Calculated properties

- AmSb (space group R-3m, #166): GGA-PBEsol (remark: doubtful) density of electronic states g(E) within roughly 0.4 eV on either side of the Fermi level 2.256 states/eV per atom
- Pb$_{3}$S$_{2}$Se$_{4}$Sn$_{3}$ (space group P-3m1, #164), (10-10) surface, thickness t = 3.6 Å: HISS electron affinity χ 3.7 eV
- CoCu$_{2}$RuTi$_{4}$ (space group P4mm, #99), neutral Ti-on-Ru antisite defect (Ti$_{\mathrm{Ru}}$), 32-atom cell, chemical potentials of the pure elements: MACE-MPA-0 (machine-learned potential) E$_{f}$ -0.1 eV
- Hf$_{2}$MgZr (space group P4mm, #99), Ca on the Mg site (Ca$_{\mathrm{Mg}}$), 1 out of 9: r²SCAN energy of substitution 0.9 eV
- AgCr$_{2}$O$_{8}$Sc (space group I-4m2, #119), neutral O monovacancy (V$_{\mathrm{O}}$) (3-fold site), supercell of 36 atoms: PBEsol+DMFT largest persistent d-electron local moment in the paramagnet 1.608 μB, maximum equal-time d-shell moment 2.140 μB
- BaGa4O7 (space group Pmn21): r²SCAN cell length a 13.11 angstrom, lattice parameter b 5.238 angstrom, c lattice constant 4.984 angstrom
- rock-salt SrS (space group Fm-3m): RS-DDH calculated band gap 4.1 eV [experiment: band gap = 4.32 eV (an indirect gap, at an unstated temperature)]
- CrRu$_{2}$Zn (space group P4/mmm, #123), (110) surface, thickness t = 6.1 Å: r²SCAN average nearest-neighbor distance 2.454 angstrom, extent of the slab's atomic coordinates along the surface normal 4.705 angstrom, minimum nearest-neighbour distance 2.357 angstrom
- WZn$_{3}$Zr$_{4}$ (space group P4/mmm, #123), (110) surface, thickness t = 4.7 Å: r2SCAN+SOC density of electronic states g(E) within roughly 0.2 eV on either side of the Fermi level 0.971 states/eV per atom
- IrNi$_{2}$Sc$_{4}$ (space group R-3m, #166): rMS-RPBEl density of electronic states g(E) within roughly 0.4 eV on either side of the Fermi level 0.568 states/eV per atom
- Ca$_{2}$InPd$_{4}$Sn, (10-10)-oriented film, around 8 angstroms thick, outermost calcium swapped out for magnesium: r²SCAN density of electronic states g(E) within roughly 0.2 eV on either side of the Fermi level 0.430 states/eV per atom
- NOZr$_{4}$ (space group I4$_{1}$md, #109), (110) surface, thickness t = 8.0 Å: r²SCAN density of electronic states g(E) within roughly 0.2 eV on either side of the Fermi level 1.098 states/eV per atom
- F$_{6}$RuTl (space group R-3m, #166), (11-20) surface, thickness t = 3.8 Å: optPBE-vdW ionization energy 7.7 eV
- Ag$_{3}$Pt$_{2}$Sc$_{3}$ (space group P-62m, #189): r2SCAN-L mean atomic volume 19 Å^3/atom
- Al$_{2}$AsGa$_{4}$Sb$_{5}$ (space group C2, #5): PET-OMAD-S (machine-learned potential) ΔE$_{f}$ -0.2 eV per atom
- AlGaInSb$_{3}$ (space group Pm, #6), neutral In monovacancy (V$_{\mathrm{In}}$) (site 2 of 2), 48-atom cell, chemical potentials of the pure elements: HSE (remark: doubtful: it includes the strain energy of another functional's geometry) E$_{f}$ 2.5 eV